{"compound": "Ga₂AlN₃", "space_group": "P3m1, #156", "system": "17% unlike-species pairs, P3m1 ordering", "method": "PBEsol", "calculated smallest direct gap [eV]": 2.326, "observed": "Ga2AlN3 (alloy, P63mc): band gap = 4.09 eV (film, photoluminescence peak)"}
{"compound": "ZrNbCN", "space_group": "P4/mmm, #123", "method": "PBE", "density of states within about 0.2 eV of the Fermi level [states/eV per atom]": 0.358, "mean Fermi velocity [10⁵ m/s]": 7.877}
{"compound": "AuAg₃In", "space_group": "R3m, #160", "system": "under biaxial strain of -0.75% in the (0001) plane", "method": "r2SCAN", "volume [Å³ per atom]": 18.5}
{"compound": "AlBP₂", "space_group": "Pm, #6", "system": "under uniaxial strain of -0.5% in the [001] direction", "method": "PBE0@PBE", "calculated smallest direct gap [eV]": 2.064}
{"compound": "ordered MoS₀.₅Se₁.₅", "space_group": "P3m1, #156", "system": "+1.5% (0001) biaxial strain, out-of-plane dimension fixed", "method": "SevenNet-0+D3(BJ) (machine-learned potential)", "energy relative to the unstrained cell [meV/atom]": 6.335, "mean in-plane stress, positive in tension [GPa]": 3.378}
{"compound": "BaCaYBiO₆", "space_group": "F4̄3m, #216", "system": "constrained to the BaCaYNbO₆ lattice", "method": "PBE0@PBE", "calculated smallest direct gap [eV]": 5.005}
{"compound": "CaHoPd₂", "space_group": "Fm3̄m, #225", "system": "under biaxial strain of -1.5% in the (001) plane", "method": "PET-OMat-S (machine-learned potential)", "remark": "not the ground state", "volume [Å³ per atom]": 21.2}
{"compound": "ordered Ge₀.₂₅Si₀.₇₅", "space_group": "Pmn2₁, #31", "method": "GFN1-xTB (tight binding)", "volume [Å³ per atom]": 22.5}